## Al4 Fe2 Ga2 Ru9 Ta1(21̄0) surface (No. 2)
DFT (r2SCAN) results
WF: 4.50 eV

## Mg3 Rh1 Y1 (No. 11)
DFT (r2SCAN) results
ρ_calc: 4.03 g/cc
energy relative to competing phases: 20 meV/atom
cohesive energy (E_coh): 3.32 eV per atom
density of states at the Fermi level: 0.43 per eV per atom

## Cr1 Nd1 S3 (No. 62)
hybrid DFT (HSE06) results
remark: 4f levels left out
calculated direct band gap: 1.02 eV
calculated electronic band gap Eg with SOC included: 1.00 eV

## In3 S4 (No. 227), compare: mixture
PBEsol against the same mixture relaxed again results
energy above the competing phase assemblage at the GGA-PBEsol level: 45 meV/atom

## MoB-type WB
DFT (r2SCAN) results
mean atomic volume: 10.3 Å³/atom
expt.: volume 10.27 Å³/atom (diffraction)

## TlLuO2 (R-3m)
hybrid DFT (HSE06) results
calculated direct band gap: 2.15 eV
calculated electronic band gap Eg with SOC included: 1.79 eV

## Ru2 Se1 Te3 (No. 4)
hybrid DFT (HSE06) results
calculated direct band gap: 1.21 eV
ρ_calc: 8.86 g/cc
energy relative to competing phases: 32 meV/atom

## F1 N1 O2 (No. 41)
r2SCAN+rVV10 results
E_f: -0.51 eV per atom

## La2Lu5Pd4 (I4/mmm), (001) surface
DFT (r2SCAN) results
WF: 2.94 eV

## Lu4 Se3 Si1 (No. 139), spin-orbit: if heavy
the Boltzmann equation for a metal (r2SCAN, scaled by Ziman's formula, with PBEsol's spin-orbit correction) results
electrical resistivity due to phonon scattering at 77 K in the Ziman approximation, using r2SCAN with any correction for spin-orbit interaction: 3.94 μΩ cm

## B1 Ba3 F1 O4(213) surface (No. 140)
DFT (r2SCAN) results
remark: perhaps lowered by a distortion
surface energy per unit area: 0.57 J m-2

## Ag1 Sc2 Te4 Tl1(010) surface (No. 63)
DFT (r2SCAN) results
E_vac − E_VBM: 4.29 eV

## Mg2ZrTa2O9 (R-3c)
hybrid DFT (HSE06) results
net spin moment: 0.00 μB per atom

## NaLiGa6Sn2P8 (P3m1)
r2SCAN+rVV10 results
bulk modulus: 61 GPa

## Ba1 I2 O6 (No. 14)
r2SCAN+rVV10 results
E_f: -1.11 eV per atom
expt.: Ba1 I2 O6 (C2/c): formation enthalpy -1027 kJ/mol (compiled standard thermochemical table)

## F5 Na1 Ni1 (No. 19)
hybrid DFT (HSE06) results
calculated direct band gap: 3.42 eV